Calculated properties

Calculations on Pt₂TiMg [P4/mmm, No. 123] with r²SCAN+rVV10 yield an energy of formation of -0.97 eV/atom.

Calculations on interstitial C in MnFe3Si4 [R3] with r²SCAN yield a binding energy of one added C atom of -2.87 eV, a volume that one added C atom takes up of 5.6 Å³ and a change of the cell's net moment with one C atom added of -4.66 μB.

Calculations on Ni₃B (121) [Pnma, No. 62] (no spin) with r²SCAN yield a surface energy of 2.62 J/m2.

With r²SCAN+rVV10, we obtain for MnTi3S8 [R-3m] a barrier to sliding of 2.60 meV/Å² and a barrier to sliding, at the harder gap if there are two of 2.60 meV/Å².

With r²SCAN, we obtain for Na5AuO3 [C2/m] a calculated band gap of 2.51 eV.

Calculations on ordered CdSe₀.₈S₀.₂ [I4̄, No. 82] with r²SCAN yield a net moment of 0.00 μB/atom.

With r²SCAN, we obtain for RhSbAs [P2₁/c, No. 14] a density of 8.40 g/cm³, an energy above competing phases of -25 meV/atom and a cohesive energy of 4.16 eV/atom. In the lab, RhSbAs (P21/c) shows a density of 8.55 g/cm³ (arsenopyrite, 298 K).

Calculations on B4C [Cm] with HSE06 with spin-orbit coupling where it matters, averaged at 300 K, over all directions yield a mean hole mass in HSE06 of 0.56 mₑ.

Calculations on the (110) surface of YNi4Si [Cmmm] with the study of adsorption in the RPA (on RPBE's orbitals and structures) yield an energy of CO on one atom less that at its best other site, in the RPA of -0.04 eV.

Calculations on α-V₂CoO₆ [C2/m, No. 12] with r²SCAN (remark: the magnetic order is undecided) yield a largest atomic moment of 2.48 μB, a magnetisation of 0.00 T and a lead of parallel spins over the best other order of 0.0 meV per magnetic atom. In the lab, it shows an ordered moment of 4.77 μB (for Co, 4 K, neutron powder diffraction) and a saturation moment per atom of 0.5 μB (powder, in a saturating field, 2 K, SQUID-VSM).

Calculations on MgBa₂Li₃Sb₄ [P4̄m2, No. 115] with r²SCAN+rVV10 yield a density of 4.86 g/cm³, an energy above competing phases of 85 meV/atom, a cohesive energy of 3.13 eV/atom and a states at Fermi level of 0.34 per eV per atom.

With r²SCAN, we obtain for a neutral vacant N site (Va_N) in Zr₂HfN [Cmc2₁, No. 36] (N-rich) a defect formation energy of 4.17 eV.